Calculated properties

BaC2MgO6 (R-3c) | r2SCAN+rVV10 | formation energy: -2.38 eV/atom [expt.: formation enthalpy -2351 kJ/mol (298.15 K, temperature dependence of the solubility product)]
hexagonal NbSi2 | r2SCAN+rVV10 | formation energy: -0.56 eV/atom [expt.: formation enthalpy -138.2 kJ/mol]
GdIn5Ni (P4/mmm) | DFT-r2SCAN | formation energy: -0.39 eV/atom
Al3CTa5 (P63/mcm) | DFT (LDA) | formation energy: -0.36 eV/atom
SiW2 (Fddd) | DFT-r2SCAN | formation energy: -0.15 eV/atom
CoMoTi4 (Cmmm) | DFT-r2SCAN | formation energy: -0.12 eV/atom
Ta24TiW7 (Fmmm) | DFT-r2SCAN | formation energy: -0.05 eV/atom
CaMg2N2 (P-3m1) | DFT-r2SCAN | formation energy: -0.99 eV/atom
Sr24Nb15O60(SeO4) (R3m) | DFT-r2SCAN | formation energy: -3.06 eV/atom
Hf2BBi (P63/mmc) | DFT-PBEsol | formation energy: -0.55 eV/atom
SmPdGa (Pnma) | DFT-r2SCAN | formation energy: -0.92 eV/atom
NdRh2P2 (P4/nmm) | DFT-r2SCAN | formation energy: -1.22 eV/atom